Calculated properties

Compound & Symmetry & System & Method & Remark & Result & experiment \\
\hline
AgCo$_{4}$ & I4/m, no. 87 & -1.5% biaxial strain in the (001) plane & DFT-LDA & - & density of states within about 0.2 eV of the Fermi level 0.975 states/eV per atom; spin polarisation near the Fermi level -66.40 %; largest spin moment on one atom 1.616 μB & - \\
BaRh$_{2}$P$_{2}$ & I4/mmm, no. 139 & - & PET-MAD-S 1.6 (machine-learned potential) & - & energy of formation -1.1 eV/atom & - \\
TaW$_{4}$Cr$_{4}$ & I4/mmm, no. 139 & -1% biaxial strain in the (001) plane & r²SCAN & - & density of states within about 0.2 eV of the Fermi level 0.486 states/eV per atom; energy relative to the unstrained cell 4.581 meV/atom; mean in-plane stress, positive in tension -5.311 GPa & - \\
TiMo$_{3}$N$_{4}$ & P2/m, no. 10 & - & TPSS & - & density of states within about 0.2 eV of the Fermi level 0.450 states/eV per atom & - \\
Na$_{2}$SrCdSb$_{2}$ & P-4m2, no. 115 & - & AK13 & - & mean electron mass 0.25 m_e & - \\
NbV$_{2}$O$_{6}$ & P4$_{2}$/mnm, no. 136 & on the lattice of NbMo2O6 & GGA-PBEsol & - & net moment 0.3 μB/atom & - \\
BaLaFeSnO$_{6}$ & Pc, no. 7 & - & GGA-PBEsol & not the ground state & elastic Debye temperature 443.3 K & - \\
D019 Fe$_{3}$Ge & P6$_{3}$/mmc, no. 194 & - & r²SCAN & - & density of states within about 0.2 eV of the Fermi level 0.533 states/eV per atom; spin polarisation near the Fermi level -21.67 %; largest spin moment on one atom 2.681 μB & ordered moment = 2 μB (hexagonal kagome, Mn3Sn type, for Fe) \\
C$_{6}$H$_{8}$As$_{2}$O$_{4}$S & P2$_{1}$/m, no. 11 & - & rVV10 & - & hole mass (harmonic mean over directions) 0.593 m_e & - \\
C$_{8}$H$_{26}$Al$_{2}$N$_{4}$ & P-1, no. 2 & at 4.5 GPa & MACE-MPA-0+D3(BJ) (machine-learned potential) & - & volume 8 Å³/atom & - \\
Ba2AlGaSn2H2 & P3m1 & - & r²SCAN & - & theoretical band gap 0.7 eV & - \\
PdNi$_{6}$Sn$_{4}$ & P3m1, no. 156 & - & MACE-MPA-0 (machine-learned potential) & - & bulk modulus 132 GPa & - \\
WSSe & Pm, no. 6 & +1.5% uniaxial strain along [001] & rev-vdW-DF2 & - & hole mass (harmonic mean over directions) 0.848 m_e; energy relative to the unstrained cell 0.469 meV/atom; uniaxial stress, positive in tension 0.641 GPa & - \\
La$_{2}$LuNiAl$_{3}$Ge$_{2}$ & Amm2, no. 38 & +1% uniaxial strain along [010] & PBEsol+DMFT & - & largest lasting moment of a d shell in the paramagnet 0.076 μB; largest instantaneous moment of a d shell 1.011 μB; mass enhancement of the quasiparticles 1.070 & - \\
NaLi$_{3}$O$_{4}$ & P1, no. 1 & P1 order & DFT-LDA & doubtful: it includes the strain energy of another functional's geometry & energy of formation -1.5 eV/atom & - \\
MgAuSb & F-43m, no. 216 & -2% biaxial strain in the (001) plane & PET-OMAD-S (machine-learned potential) & - & lowest optical phonon at the zone centre (negative if imaginary) 123.6 cm⁻¹ & - \\
CoCu$_{5}$ & P2/m, no. 10 & - & r²SCAN & - & net moment 0.3 μB/atom & - \\
In$_{2}$SnI$_{4}$ & C2/m, no. 12 & - & WC & - & energy of formation -0.6 eV/atom & - \\
Fe$_{3}$Ni$_{2}$ & P4/mmm, no. 123 & +1.6% uniaxial strain along [100], other dimensions held & HSE & doubtful: the cells may be in different spin or electronic states, so their differences needn't come from the stated change & density of states within about 0.2 eV of the Fermi level 0.430 states/eV per atom; spin polarisation near the Fermi level -57.35 %; largest spin moment on one atom 3.264 μB & unstrained Fe0.6Ni0.4 (alloy, Fm-3m): ordered moment = 2.44 μB (polycrystal, for Fe, 298 K, disordered, neutron scattering) \\
NbCoCu$_{4}$ & F-43m, no. 216 & +3% biaxial strain in the (001) plane, other dimensions held & r2SCAN+rVV10 & - & theoretical band gap 0.0 eV & - \\
Cs$_{2}$GeF$_{6}$ & Fm-3m, no. 225 & - & HSE06@PBE & - & theoretical smallest direct gap 8.642 eV & - \\
MgTe & P4$_{2}$/mnm, no. 136 & -0.5% uniaxial strain along [100] & TASK & - & theoretical band gap 4.7 eV & unstrained MgTe (phase not stated): band gap = 3.5 eV (approximate) \\
Zr$_{4}$Ir$_{4}$FeCoNi$_{2}$Al$_{4}$ & I-42m, no. 121 & +4.5% biaxial strain in the (001) plane, other dimensions held & GGA-PBEsol & doubtful & largest spin moment on one atom 1.060 μB & - \\
Y$_{3}$ZrRh$_{4}$ & P4/mmm, no. 123 & +1% biaxial strain in the (001) plane & GGA-PBEsol & doubtful & energy relative to the unstrained cell 2.593 meV/atom & - \\
Fe4Cd3Ge & P4/mmm & - & PBEsol+DMFT & - & largest lasting moment of a d shell in the paramagnet 2.325 μB; largest instantaneous moment of a d shell 2.551 μB & - \\
AgInSnTe4 & I-4 & - & MACE-MPA-0 (machine-learned potential) & without LO-TO splitting & top optical phonon 172 cm-1 & - \\
La$_{2}$V$_{2}$C$_{3}$ & C2/m, no. 12 & - & rMS-RPBEl & - & theoretical band gap 0.0 eV & - \\
A15 V$_{3}$Au & - & -1% uniaxial strain along [110] & CHGNet 0.3.0 (machine-learned potential) & - & energy relative to the unstrained cell 0.196 meV/atom; uniaxial stress, positive in tension -0.580 GPa & - \\
Zn$_{4}$Hg$_{3}$Se$_{3}$Te$_{4}$ & R3m, no. 160 & -2% biaxial strain in the (0001) plane & SevenNet-0 (machine-learned potential) & - & energy relative to the unstrained cell 4.629 meV/atom; mean in-plane stress, positive in tension -1.267 GPa & - \\
CaMnF$_{6}$ & Fm-3m, no. 225 & - & OFR2 & - & energy of formation -3.0 eV/atom & - \\
Nb2HfTaC2N2 & C2/m & - & r²SCAN & - & density of states within about 0.4 eV of the Fermi level 0.324 states/eV per atom & - \\
EuPtGe$_{3}$ & I4mm, no. 107 & +2.25% shear strain between [100] and [001] & GGA-PBEsol & - & density of states within about 0.2 eV of the Fermi level 0.786 states/eV per atom; spin polarisation near the Fermi level 59.04 %; largest spin moment on one atom 6.517 μB; energy relative to the unstrained cell 1.148 meV/atom; shear stress 0.826 GPa & - \\